| crystal | space group | case | method | remark | result | measured |
|---|---|---|---|---|---|---|
| AlGaO3 (0001) | R-3, No. 148 | thickness t = 8.8 Å | SevenNet-l3i5 (machine-learned potential) | - | surface formation energy 0.88 J/m² | - |
| ordered Zr0.5Ti0.5O2 (001) | P2/c, No. 13 | thickness t = 10.3 Å | r²SCAN | - | ionization potential 6.47 eV | - |
| SrAgNiAs2 | I-4m2 | (100) surface, 4.3 Å film | PBEsol | - | mean NN distance 2.523 Å; distance between the top and bottom atomic planes of the slab 3.262 Å; separation of the closest pair of atoms 2.336 Å | - |
| BN | P-6m2, No. 187 | - | HSE06 | - | calculated smallest direct gap 5.807 eV | BN (hexagonal (h-BN), P63/mmc): smallest direct gap = 6.4 eV (film, 300 K, photocurrent spectroscopy) |
| LuYSe2F2 (11-20) | R-3m, No. 166 | thickness t = 8.1 Å | HSE06 | - | calculated smallest direct gap 3.403 eV | - |
| ordered SnSe0.75S0.25 | Pm-3m, No. 221 | - | PBEsol | - | calculated band gap Eg 0.00 eV | SnSe0.75S0.25 (alloy, Pnma): band gap = 0.99 eV (77 K) |
| Pt2Mo-type Ni2V (010) | Immm, No. 71 | thickness t = 8.8 Å | optB86b-vdW | - | calculated band gap Eg 0.00 eV | - |
| MoTiSi4 | F222, No. 22 | W_Mo, 1-in-6 replacement | PET-MAD-S 1.6 (machine-learned potential) | - | substitution energy 0.49 eV | - |
| orthorhombic PtSi (100) | Pnma, No. 62 | thickness t = 8.4 Å | PBEsol | - | surface formation energy 1.76 J/m² | - |
| rhombohedral Ni3S2 (10-11) | - | thickness t = 8.1 Å | PBE | - | mean NN distance 2.223 Å; distance between the top and bottom atomic planes of the slab 6.165 Å; separation of the closest pair of atoms 2.198 Å | - |
| PtRu11 | Pmm2, No. 25 | - | PBEsol | - | near-Fermi-level density of states (DOS, window half-width ≈ 0.4 eV) 0.903 states/eV per atom | - |
| PdZnMg2 (110) | Fm-3m, No. 225 | thickness t = 4.6 Å | r²SCAN | doubtful: it includes the strain energy of another functional's geometry | surface formation energy 0.97 J/m² | - |
| Ge2Si3 | C2/m | In substituting for Ge (next to 1 Ge and 3 Si), 1 in 12 | r²SCAN | doubtful | substitution energy 1.00 eV | - |
| MoTi (010) | Cmmm, No. 65 | thickness t = 9.3 Å | EAM (force field) | - | surface formation energy 1.76 J/m² | - |
| 4H-SiC | P63mc | N substituting for C (site 2 of 2), 1 in 16 | PBE | doubtful: it includes the strain energy of another functional's geometry | substitution energy 0.13 eV | - |
| SnHfO4 | Cmmm, No. 65 | Bi_Hf, 1-in-4 replacement | MACE-MPA-0 (machine-learned potential) | - | substitution energy 7.79 eV | - |